DFT results

La4Sn3PbO4 in I4mm by PBEsol → enthalpy of formation -2.22 eV atom⁻¹
Ca₂HFCl₂ in #115 by AFQMC → cohesive energy per atom 4.235 eV atom⁻¹
orthorhombic perovskite potassium metaniobate, +3.38% shear deformation between [001] and [100] by PBEsol (remark: without LO-TO splitting) → highest Γ-point phonon frequency 587 cm⁻¹ [experiment: unstrained KNbO3 (orthorhombic perovskite, Amm2): highest zone-centre phonon = 602 cm⁻¹ (ceramic, 300 K, Raman scattering)]
Hf₄SiC₂P in #187 by PBEsol → density of states within about 0.2 eV of the Fermi energy 0.329 states/eV per atom, Voigt–Reuss–Hill shear modulus 121.7 GPa, Young's modulus (Voigt–Reuss–Hill average) 298.4 GPa, C11 308.8 GPa, C12 89.65 GPa, C13 126.2 GPa
Zn₂ScPd₂ in #12 by r2SCAN → density of states within about 0.2 eV of the Fermi energy 0.381 states/eV per atom
Ge2SiN4 in Fd-3m, +3% biaxial strain in the (111) plane by PBEsol → computed bandgap 1.20 eV
V₂Cu in #11 by r²SCAN+SOC → computed bandgap 0.00 eV
Si₂S₃ in #166 by r²SCAN+rVV10+SOC → volume 17.4 Å^3/atom
K₂Li₂TiSe₄ in #12 by HSE06 → computed bandgap 1.07 eV
Ti₂NbGa in #225 by PET-OMat-S (machine-learned potential) → min. optical phonon freq. at Γ (imag. as negative) 158.5 cm⁻¹
NaTlS₂ in #187 by PBEsol+D3(BJ) → enthalpy of formation -0.54 eV atom⁻¹
Rb₂HfCl₂I₄ in #12 by r²SCAN+D3(BJ) → mean high-frequency relative permittivity 3.662, direction-averaged n(0) 1.914
Y₆Ge₃Se₂S in #12, (001)-plane biaxial strain: +1.5% by SevenNet-l3i5 (machine-learned potential) → energy difference ΔE with respect to the unstrained lattice 2.851 meV atom⁻¹, mean in-plane stress (negative in compression) 1.218 GPa
SrHfPd₂ in #123 by optB86b-vdW → min. optical phonon freq. at Γ (imag. as negative) 66.96 cm⁻¹
Hf₄S₇Te in #6 by r²SCAN+D3(BJ) → cell length a 6.347 Å, cell parameter along the b axis 3.667 Å, length of lattice vector c 12.19 Å, mass per unit volume 6.236 g/cm³, mean nearest-neighbor separation 2.564 Å, interaxial angle β in the conventional cell 90.15 deg
Sr2AgZn in Amm2 by HSE06 → density of states within about 0.2 eV of the Fermi energy 0.620 states/eV per atom, mean magnitude of the group velocity on the Fermi surface 4.864 10⁵ m/s